| compound | space group | case | expt. | theory | volume [Å³/atom] |
|---|---|---|---|---|---|
| Li2TaNbO6 | R-3 | +2% biaxial strain in the (0001) plane | - | PET-MAD-S 1.6 (machine-learned potential) | 10.8 |
| NaInGeF6 | F-43m | - | - | GGA-PBE | 16.5 |
| Zr3CN2 | C2/m, monoclinic | 50% unlike-species pairs, C2/m ordering | - | optB88-vdW | 12.6 |
| MoC | F-43m | - | - | r2SCAN+SOC | 12.8 |
| ZrLi2N2 | P-3m1, trigonal | +1.5% uniaxial deformation along [11-20] | - | GGA-PBEsol | 10.1 |
| MgAl2 | Fd-3m | - | - | MEAM (force field) | 19.0 |
| Mo2RuCuAl8 | Pmm2 | +2% biaxial strain in the (001) plane | - | GGA-PBEsol | 18.1 |
| Zn3Mg2O5 | R3m, rhombohedral | - | - | GGA-PBEsol | 11.9 |
| Zn2SSe | P-4m2, tetragonal | (001) in-plane biaxial strain of +1% | - | CHGNet 0.3.0 (machine-learned potential) | 22.0 |
| VInCd2O6 | C2/m, monoclinic | +2% uniaxial deformation along [001] | - | GGA-PBEsol | 11.7 |
| PdNi9Al2 | P4/mmm | - | - | GGA-PBE | 11.5 |
| In6As5Sb | P3m1, trigonal | (11-20) in-plane biaxial strain of -4.5% | - | GGA-PBEsol | 27.7 |
| Zn2HgMgO4 | Ima2, orthorhombic | - | - | GGA-PBEsol | 13.7 |
| Ru4LaP12 | Im-3, cubic | (111) in-plane biaxial strain of -0.8% | - | GGA-PBEsol | 15.1 |
| GaIn5Sb6 | C2/m, monoclinic | - | - | r²SCAN | 27.5 |
| Ga2Mn3Lu3Si | P-6, hexagonal | - | Ga2Mn3Lu3Si (P-62m): volume 18.78 Å³/atom (diffraction) | PET-OMat-S (machine-learned potential) | 18.3 |
| AlScN2 | P3m1, trigonal | - | - | PET-OMat-S+D3(BJ) (machine-learned potential) | 12.3 |
| HfCe2O6 | Immm, orthorhombic | +3% uniaxial deformation along [100] | - | GGA-PBEsol | 12.4 |
| rock-salt AgCl | Fm-3m, cubic | (001) in-plane biaxial strain of -1% | unstrained AgCl (Fm-3m): volume 21.33 Å³/atom (diffraction) | GFN1-xTB (tight binding) | 21.5 |
| HgCaGeSb2 | P-6m2, hexagonal | (0001) in-plane biaxial strain of -1.6% | - | GGA-PBEsol | 30.3 |
| MoHfLi2O6 | R3, rhombohedral | - | - | PET-OMAD-S (machine-learned potential) | 10.5 |
| AlGaAs2 | P3m1, trigonal | - | - | PET-MAD-S 1.6 (machine-learned potential) | 22.9 |
| TiAlC2 | P4/mmm | - | - | rev-vdW-DF2 | 10.0 |
| Na3Sb | Pmm2, orthorhombic | +2.4% uniaxial deformation along [010] | unstrained Na3Sb (P63/mmc): volume 29.48 Å³/atom (diffraction) | r²SCAN | 28.6 |
| Al4Ni3Co | Im-3m, cubic | (001) in-plane biaxial strain of -0.5% | - | SevenNet-0 (machine-learned potential) | 11.9 |
| Nb4S5Se3 | P3m1, trigonal | (0001) in-plane biaxial strain of +3% | - | PBE+D3(BJ) | 20.6 |
| CsGeI3 | R3m, rhombohedral | - | volume 42.79 Å³/atom (293 K, diffraction) | r²SCAN | 44.2 |
| MoCrN2 | P6_3/mmc, hexagonal | (0001) in-plane biaxial strain of +2.4% | - | GGA-PBEsol | 9.1 |
| SnTiS4 | P2/m, monoclinic | - | - | PBE+D3(BJ) | 20.5 |
| Ga4Pt4YLa | P4mm, tetragonal | - | - | r²SCAN | 18.8 |
| GaP | - | - | volume 20.24 Å³/atom (diffraction) | GFN1-xTB (tight binding) | 22.5 |
| Zn2Si2S3Te3 | C2/m | - | - | DFT-LDA | 21.0 |